Calculated properties

Crystal & Symmetry & Theory & Remark & Result & lab value \\
\hline
TaSi3C4 & R3m & r²SCAN+rVV10 & - & electronic density of states near the Fermi level (within about 0.2 eV) 0.306 states/eV per atom & - \\
Sn2Au2Ba & I4/mmm & HSE06 & - & cell volume per atom 26.6 Å³/atom & Sn2Au2Ba (P4/nmm): volume 25.76 Å³/atom (273 K, diffraction) \\
AuLaS2 & C2/m & PBEsol & - & static k value 14.2 & - \\
IrSrAs & P63/mmc & PBEsol & - & computed electronic band gap 0.00 eV & - \\
β-mercuric sulfide & - & r²SCAN+D3(BJ) & doubtful & E_form -0.23 eV/atom & formation enthalpy -53.56 kJ/mol (black, 298 K) \\
ZrPdAl & P63/mmc & r2SCAN & - & E_form -0.71 eV/atom & - \\
TiZrHfTe6 & P3m1 & optB88-vdW & - & cell volume per atom 30.6 Å³/atom & - \\
Au2Pd3Ca & Cmmm & r²SCAN+SOC & - & electronic density of states near the Fermi level (within about 0.4 eV) 0.531 states/eV per atom & - \\